Simulation summary

When NdNi₂P₂ (space group No. 139) is calculated with HSE06, the calculated energy band gap is 0.00 eV.
We ran HSE06 on orthorhombic RbTl$_2$F$_7$ (space group Cmmm) and found that its calculated energy band gap is 3.90 eV.
When the (11-20) surface of AlB3As4 (space group R3m) (8.7 Å film) is calculated with HSE06, the calculated energy band gap is 0.99 eV.
We ran HSE06 on the (010) surface of orthorhombic ScWO$_4$ (space group Cmmm) (6.9 Å thin film) and found that its calculated energy band gap is 0.00 eV.
We ran PBEsol+DMFT on orthorhombic MnPt$_4$Co$_3$Ni (space group Imm2) and found that its calculated energy band gap is 0.00 eV.
When monoclinic Rb$_2$Li$_4$Ac$_2$BiSb$_3$ (space group Cm) is calculated with HSE06, the calculated energy band gap is 1.23 eV.
When a (100) slab of Mg$_2$LaSnGe (~9 Å thick) is calculated with HISS, the calculated energy band gap is 0.00 eV.
We ran HSE06+D3(BJ) on monoclinic SnPt$_2$O$_6$ (space group C2/m) and found that its calculated energy band gap is 3.21 eV.
We ran PBEsol+DMFT on MnRh5In4 (space group P4/mmm) and found that its calculated energy band gap is 0.00 eV.
We ran HSE06 on the (001) surface of orthorhombic AuIn (space group Cmcm) (6.4 Å thin film) and found that its calculated energy band gap is 0.00 eV. As measured, bulk AuIn (phase not stated) has a band gap of 0 eV (a metal, no gap).
We ran LDA on a 2D slab of monoclinic Ge$_8$S$_3$Se$_3$Te$_2$ (space group Cm) (2L) and found that its calculated energy band gap is 0.82 eV.
When the (110) surface of tetragonal MnAuAg (space group I4mm) (11.7 Å thin film) is calculated with HSE06, the calculated energy band gap is 0.00 eV.
When the (10$\bar{1}$1) surface of rhombohedral Ni$_3$Ge$_2$ (space group R$\bar{3}$m) (8.3 Å thin film) is calculated with HSE06, the calculated energy band gap is 0.00 eV.
When Au2Bi3 (space group P63/mmc) is calculated with HSE06, the calculated energy band gap is 0.00 eV.
We ran WC on tetragonal AgCuSb (space group P4/nmm) and found that its calculated energy band gap is 0.00 eV.
When the (110) surface of tetragonal FePd$_2$Zn (space group P4/mmm) (3.9 Å thin film) is calculated with WC, the calculated energy band gap is 0.00 eV.
When the (010) surface of monoclinic Ga$_2$AlAsSe$_3$ (space group Cm) (5.8 Å thin film) is calculated with HSE06 (remark: doubtful: the cell's symmetry or starting geometry may have kept it from a lower structure), the calculated energy band gap is 1.34 eV.
We ran HSE06 on the (100) surface of orthorhombic CdZn$_2$Te$_3$ (space group Cmc2$_1$) (6.6 Å thin film) and found that its calculated energy band gap is 2.96 eV.
When the (001) surface of cubic tin dioxide (space group Fd$\bar{3}$m) (9.0 Å thin film) is calculated with LDA, the calculated energy band gap is 1.14 eV. When bulk SnO2 (phase not stated) is measured, the band gap is 3.6 eV (macroscopic bulk).
When the (11-20) surface of Zr2WVC4 (space group R3m) (6.3 Å film) is calculated with HSE12s, the calculated energy band gap is 0.00 eV.
We ran HSEsol on the (100) surface of orthorhombic Ru$_3$PtNi$_2$ (space group Pmma) (3.7 Å thin film) and found that its calculated energy band gap is 0.00 eV.
When PbAl2ZrO6 (space group P-3m1) is calculated with HSE06, the calculated energy band gap is 1.92 eV.
When the (010) surface of monoclinic Ca$_2$C$_2$At (space group C2/c) (8.5 Å thin film) is calculated with PBEsol, the calculated energy band gap is 0.00 eV.
We ran HSE06 on the (100) surface of tetragonal Cs$_2$IrClBr$_5$ (space group I4mm) (7.4 Å thin film) and found that its calculated energy band gap is 1.25 eV.
When Sr2CuO3 (space group Immm) is calculated with HSE06 (remark: doubtful: a missing or small moment may come from starting with too little spin, or none), the calculated energy band gap is 1.95 eV. Measurements on it find an optical gap of 1.5 eV (roughly, the absorption edge, at an unstated temperature).
We ran HSE06 on the (100) surface of tetragonal LaIrRhAs$_2$ (space group P4/nmm) (8.6 Å thin film) and found that its calculated energy band gap is 0.00 eV.
We ran B1WC on orthorhombic AgCuGa$_2$Se$_4$ (space group Amm2) and found that its calculated energy band gap is 0.85 eV.
When the (010) surface of monoclinic Sr$_2$Cu$_2$HfSe$_5$ (space group C2/m) (8.0 Å thin film) is calculated with PBEsol, the calculated energy band gap is 1.32 eV.
We ran HSE03 on cubic Ti$_3$Pt (space group Pm$\bar{3}$n) and found that its calculated energy band gap is 0.00 eV. In experiments on it, the band gap is 0 eV (A15, a metal, no gap).
We ran r2SCAN+rVV10 on a 2D slab of monoclinic chromium thiophosphate (space group C2/m) (2L) and found that its calculated energy band gap is 1.34 eV. In experiments on bulk CrPS4 (C2/m), the optical gap is 1.4 eV (optical absorption edge).
When the (101) surface of tetragonal Th$_2$Ge (space group I4/mcm) (9.3 Å thin film) is calculated with r²SCAN, the calculated energy band gap is 0.00 eV.
We ran SG4 on the (100) surface of monoclinic CaSc$_2$Zn$_9$ (space group C2/m) (12.8 Å thin film) and found that its calculated energy band gap is 0.00 eV.